First-principles data

| Crystal | Space group | System | measured | Theory | Remark | Result |
|---|---|---|---|---|---|---|
| AgMnBr3 | C2/m | - | - | HSE06 hybrid DFT | - | calculated largest eigenvalue gap in the neighborhood of the Fermi level 3.331 eV; calculated gap between the highest occupied and lowest unoccupied levels 3.331 eV; largest on-site spin moment 4.554 Bohr magnetons |
| CuPtF6 | P-1 | substitutional vanadium on the Pt site, substituted fraction x = 1/6 | - | r2SCAN meta-GGA | doubtful: the run may have ended in a false, metastable or unconverged electronic or spin state | calculated largest eigenvalue gap in the neighborhood of the Fermi level 0.476 eV; calculated gap between the highest occupied and lowest unoccupied levels 0.000 eV |
| HfSTe | P21/m | neutral Cu interstitial, 24-atom cell | - | HSE06+D3(BJ) | - | calculated largest eigenvalue gap in the neighborhood of the Fermi level 0.207 eV; calculated gap between the highest occupied and lowest unoccupied levels 0.000 eV |
| HgZn2SeTe2 | P1 | neutral vacancy on the Te sublattice (V_Te) (site 1 of 4), calculated in a cell of 24 atoms | - | DFT-LDA | - | calculated largest eigenvalue gap in the neighborhood of the Fermi level 0.409 eV; calculated gap between the highest occupied and lowest unoccupied levels 0.409 eV |
| ZrSe2Br2 | C2/m | - | - | DD-RSH-CAM | - | calculated largest eigenvalue gap in the neighborhood of the Fermi level 2.454 eV; calculated gap between the highest occupied and lowest unoccupied levels 2.454 eV |
| FeF3 | I41/amd | substitutional Pb on the Fe site (Pb_Fe), substituted fraction x = 1/8 | - | HSE06 hybrid DFT | - | calculated largest eigenvalue gap in the neighborhood of the Fermi level 1.772 eV; calculated gap between the highest occupied and lowest unoccupied levels 1.330 eV; total spin magnetic moment of the cell 4 Bohr magnetons; largest on-site spin moment 4.286 Bohr magnetons |
| Y3Sc2GaN6 | Cm | - | - | HSE06 hybrid DFT | - | calculated largest eigenvalue gap in the neighborhood of the Fermi level 1.687 eV; calculated gap between the highest occupied and lowest unoccupied levels 1.687 eV |
| In4Al3P4As3 | P1 | neutral vacancy on the As sublattice (V_As) (next to 3 Al and 1 In), calculated in a cell of 28 atoms | - | DFT (PBEsol) | doubtful: the moment doesn't fit the electron count, so bands are partly filled on this k-mesh | calculated largest eigenvalue gap in the neighborhood of the Fermi level 0.580 eV; calculated gap between the highest occupied and lowest unoccupied levels 0.000 eV |
| PbCo2F6 | P-31m | neutral Co interstitial, 27-atom cell | - | r2SCAN meta-GGA | - | calculated largest eigenvalue gap in the neighborhood of the Fermi level 0.559 eV |
| Ga5AlP5Sb | Pmm2 | - | - | HSE03 | - | calculated largest eigenvalue gap in the neighborhood of the Fermi level 1.304 eV; calculated gap between the highest occupied and lowest unoccupied levels 1.304 eV |
| ZrSn2Se6 | - | substitutional Sb on the Se site (Sb_Se) in a sheet, substituted fraction x = 1/24 | - | HSE06 hybrid DFT | doubtful | calculated largest eigenvalue gap in the neighborhood of the Fermi level 0.521 eV |
| orthorhombic Cu2ZnGeS4 | - | substitutional Ga on the Zn site (Ga_Zn), doped with 12.5% gallium | undoped Cu2ZnGeS4 (orthorhombic, Pmn21): band gap = 2.0 eV | PBEsol+D3 | - | calculated largest eigenvalue gap in the neighborhood of the Fermi level 0.311 eV; calculated gap between the highest occupied and lowest unoccupied levels 0.000 eV |
| dugganite-type Pb3Zn3V2TeO14 | - | substitutional Sb on the Pb site (Sb_Pb), substituted fraction x = 1/6 | undoped Pb3Zn3V2TeO14 (trigonal, P321): band gap = 3.68 eV | HISS | - | calculated largest eigenvalue gap in the neighborhood of the Fermi level 2.152 eV; calculated gap between the highest occupied and lowest unoccupied levels 1.890 eV; total spin magnetic moment of the cell 1 Bohr magnetons; largest on-site spin moment 0.161 Bohr magnetons |
| 1:2 ordered perovskite Ba3CaTa2O9 | - | - | - | r2SCAN+rVV10 | - | calculated largest eigenvalue gap in the neighborhood of the Fermi level 3.846 eV; calculated gap between the highest occupied and lowest unoccupied levels 3.846 eV |
| Rb2PuO2Cl4 | C2/m | substitutional N on the O site (N_O), doped with 25% nitrogen | - | r2SCAN meta-GGA | doubtful | calculated largest eigenvalue gap in the neighborhood of the Fermi level 0.739 eV |
| TaVO5 | Pnma | substitutional H on the O site (H_O) (site 1 of 4), substituted fraction x = 1/20 | - | r2SCAN meta-GGA | - | calculated largest eigenvalue gap in the neighborhood of the Fermi level 2.497 eV; calculated gap between the highest occupied and lowest unoccupied levels 0.000 eV |
| BN | F-43m | substitutional Co on the B site (Co_B), doped with 12.5% cobalt | undoped BN (cubic, F-43m): band gap = 6.0 eV (uncertainty 0.5 eV, X-ray emission spectra) | DD-RSH-CAM | doubtful | calculated largest eigenvalue gap in the neighborhood of the Fermi level 2.682 eV |
| ordered Cd0.8Hg0.2S0.6Te0.4 | Cm | neutral vacancy on the S sublattice (V_S) (site 1 of 3), calculated in a cell of 30 atoms | - | r2SCAN meta-GGA | - | calculated largest eigenvalue gap in the neighborhood of the Fermi level 1.133 eV; calculated gap between the highest occupied and lowest unoccupied levels 1.133 eV |
| Pb3O4 | Pbam | B substituting for O (4-fold site), 1 in 16 | undoped Pb3O4 (P42/mbc): band gap = 2.1 eV (powder, optical) | DD-RSH-CAM | doubtful | calculated largest eigenvalue gap in the neighborhood of the Fermi level 0.453 eV; total spin magnetic moment of the cell 0.500 Bohr magnetons; largest on-site spin moment 0.164 Bohr magnetons |
| Ca2PbBr6 | - | 2D sheet | - | r2SCAN+rVV10 | - | calculated largest eigenvalue gap in the neighborhood of the Fermi level 4.035 eV; calculated gap between the highest occupied and lowest unoccupied levels 4.035 eV |
| ordered In0.2Ga0.2Al0.6P | P1 | substitutional Ge on the Al site (Ge_Al) (site 2 of 3), substituted fraction x = 1/12 | - | HSE06 hybrid DFT | - | calculated largest eigenvalue gap in the neighborhood of the Fermi level 1.909 eV; calculated gap between the highest occupied and lowest unoccupied levels 0.000 eV |
| GaAl2AsSb2 | I-4m2 | Si substituting for Ga, 1 in 5 | - | r2SCAN meta-GGA | - | calculated largest eigenvalue gap in the neighborhood of the Fermi level 0.734 eV; calculated gap between the highest occupied and lowest unoccupied levels 0.000 eV |
| YScO3 | Pnma | substitutional Hf on the Y site (Hf_Y), substituted fraction x = 1/8 | YScO3 (phase not stated): band gap = 5.8 eV (film, co-sputtered on Ge) | HSE06 hybrid DFT | - | calculated largest eigenvalue gap in the neighborhood of the Fermi level 4.932 eV; calculated gap between the highest occupied and lowest unoccupied levels 1.061 eV; total spin magnetic moment of the cell 1 Bohr magnetons; largest on-site spin moment 0.231 Bohr magnetons |
| cinnabar-type HgSe | P3221 | substitutional Pb on the Hg site (Pb_Hg), substituted fraction x = 1/12 | undoped HgSe (F-43m): band gap = 0.0 eV (zero-gap material) | GW (G0W0@r2SCAN) | - | calculated largest eigenvalue gap in the neighborhood of the Fermi level 1.370 eV; calculated gap between the highest occupied and lowest unoccupied levels 1.370 eV |
| ordered Mg0.2Cd0.8S0.4Se0.6 | Cm | substitutional N on the S site (N_S) (next to 4 Cd), substituted fraction x = 1/6 | - | HSE06 hybrid DFT | - | calculated largest eigenvalue gap in the neighborhood of the Fermi level 1.570 eV; calculated gap between the highest occupied and lowest unoccupied levels 0.000 eV |
| Cs2RbScAt6 | Fm-3m | - | - | r2SCAN meta-GGA | - | calculated largest eigenvalue gap in the neighborhood of the Fermi level 2.428 eV; calculated gap between the highest occupied and lowest unoccupied levels 2.428 eV |
| Ca2Bi2O7 | Imma | substitutional Ge on the Bi site (Ge_Bi) (site 2 of 2), substituted fraction x = 1/8 | - | DFT (PBEsol) | - | calculated largest eigenvalue gap in the neighborhood of the Fermi level 0.512 eV; calculated gap between the highest occupied and lowest unoccupied levels 0.000 eV |
| YInGeS4 | P21 | substitutional Zr on the Y site (Zr_Y), substituted fraction x = 1/4 | - | HISS | doubtful | calculated largest eigenvalue gap in the neighborhood of the Fermi level 1.357 eV |
| Ag3AsS4 | I-42m | - | - | HSE06 hybrid DFT | - | calculated largest eigenvalue gap in the neighborhood of the Fermi level 1.633 eV; calculated gap between the highest occupied and lowest unoccupied levels 1.633 eV |
| zircon (ZrSiO4) | - | - | band gap = 6.5 eV (body-centred tetragonal, approximate) | LAK | - | calculated largest eigenvalue gap in the neighborhood of the Fermi level 5.332 eV; calculated gap between the highest occupied and lowest unoccupied levels 5.332 eV |
| ordered ZnS0.25Se0.25Te0.5 | I-4 | substitutional Cl on the Se site (Cl_Se), substituted fraction x = 1/4 | - | r2SCAN meta-GGA | - | calculated largest eigenvalue gap in the neighborhood of the Fermi level 1.761 eV; calculated gap between the highest occupied and lowest unoccupied levels 0.000 eV |
| HgC4N2H4Br2 | C2/m | - | - | HSE06+D3(BJ) | - | calculated largest eigenvalue gap in the neighborhood of the Fermi level 3.171 eV; calculated gap between the highest occupied and lowest unoccupied levels 3.171 eV |